C12H8O4 (C2/c): calculated and measured properties

Volume. Calculations give 9.05 Å³/atom with r²SCAN+rVV10. Experiment gives 9.71 Å³/atom (diffraction).